Simulation summary

| Crystal | Space group | System | experiment | Method | Remark | Result |
|---|---|---|---|---|---|---|
| Hf$_3$InTi(110) slab | Cmcm, no. 63 | t$_{film}$ = 8.1 Å | - | DFT-HSE06 | doubtful: it includes the strain energy of another functional's geometry | surface energy γ 1.84 J m⁻² |
| CuFrO | Cmcm, no. 63 | - | - | r2SCAN+rVV10 | - | theoretical widest band gap in the vicinity of the Fermi level 0.975 eV; theoretical energy of the lowest unoccupied state relative to the highest occupied state 0.975 eV |
| Cl$_6$K$_2$LiSc | I4/m, no. 87 | - | - | r2SCAN+rVV10 | doubtful | conduction-band effective mass 3.12 m0 |
| ordered Zr$_{0.5}$Ti$_{0.5}$Pd(110) slab | P4/mmm, no. 123 | t$_{film}$ = 6.5 Å | - | DFT-r2SCAN | - | surface energy γ 1.60 J m⁻² |
| Ni$_2$SnZr$_2$ | P4$_2$/mnm, no. 136 | - | a = 7.032, c = 6.801 Å (single crystal, single-crystal X-ray diffraction) | DFT-r2SCAN | - | cell length a 7.065 Å; unit cell dimension c 6.825 Å |
| PdAu7Ag4 | P-1 | neutral Au vacancy (site 2 of 4), 24-atom cell, from the pure elements | - | DFT-PBEsol | - | energy of formation 1.03 eV |
| Al$_9$NiPt$_5$ | R3, no. 146 | - | - | DFT-HSE06 | - | density of states N(E) averaged over approximately E$_F$ ± 0.4 eV 0.171 states/eV per atom; mixing energy relative to Al$_3$Ni$_2$ and Al$_3$Pt$_2$ in the P$\bar{3}$m1 structure 8.915 meV atom⁻¹ |
| La$_3$O$_{12}$Ti$_4$ | Amm2, no. 38 | neutral Ti on the La site (site 2 of 3), 38-atom supercell | - | DFT-r2SCAN | - | average displacement of first-nearest-neighbor atoms away from the defect site -0.059 Å; maximum host-atom displacement 0.487 Å |
| BrCl$_2$Cs$_3$(11$\bar{2}$0) slab | P$\bar{3}$m1, no. 164 | t$_{film}$ = 9.9 Å | - | DFT-r2SCAN | - | electron affinity 0.88 eV |
| Hf$_2$N$_6$TiZr$_3$ | C2/m, no. 12 | vanadium at the Hf position, 1-in-6 replacement | - | DFT-r2SCAN | - | cell length a 5.507 Å; b 9.547 Å; unit cell dimension c 5.523 Å; mean distance between the dopant and its 6 nearest neighbours 2.217 Å; relative change in volume per atom -0.939 % |
| Y3Se2 | P-3m1 | Cl substituting for Se, 1 in 14 | - | DFT-r2SCAN | - | cell length a 3.903 Å; unit cell dimension c 10.02 Å; mean distance between the dopant and its 6 nearest neighbours 2.950 Å; relative change in volume per atom -0.402 % |
| Au8CuIn2 | Immm | (001) surface, 17.7 Å film | - | DFT-HSE06 | - | theoretical band-gap energy 0.00 eV |